## B₃InN₂P₂ (Pmm2), (010) biaxial strain, ε = +1.5%
r²SCAN+rVV10 results
volume: 15 Å³ per atom

## C₆H₄ClNO (P2₁), at 0.5 GPa
rVV10 results
remark: doubtful: it relaxed to a cell whose proportions differ from the given one's by over 8%
volume: 11 Å³ per atom

## Cd₂Hg₄S₃Se₃ (P1), (010) biaxial strain, ε = +2%
r2SCAN results
volume: 28 Å³ per atom

## 4H-Ag (P63/mmc), +1% uniaxial strain along [11-20]
MEAM (force field) results
volume: 17 Å³ per atom
measured: unstrained Ag (P63/mmc): volume = 18.04 Å³/atom (diffraction)

## monoclinic Ba₂BiO₆Ta, +0.75% [001] uniaxial strain
PBEsol results
volume: 16 Å³ per atom

## AgAu₃Hg₄S₄ (P-1), (100) biaxial strain, ε = -1.5%
r2SCAN results
volume: 24 Å³ per atom

## orthorhombic B₄Fe
PET-OMat-S (machine-learned potential) results
volume: 7 Å³ per atom
measured: volume = 7.28 Å³/atom (diffraction)

## P₅Sn₄ (C2/m)
PBEsol results
volume: 21 Å³ per atom

## C6H12N2PdS4 (P-1), at 1.5 GPa
rVV10 results
volume: 10 Å³ per atom

## VTiTaGe3 (Imm2), at 5 GPa
optB88-vdW results
volume: 17 Å³ per atom

## HfSnTe₄ (P-3m1)
r²SCAN+D3(BJ) results
volume: 32 Å³ per atom

## Al₅Cr₂V₂ (Immm)
r2SCAN results
remark: doubtful
volume: 15 Å³ per atom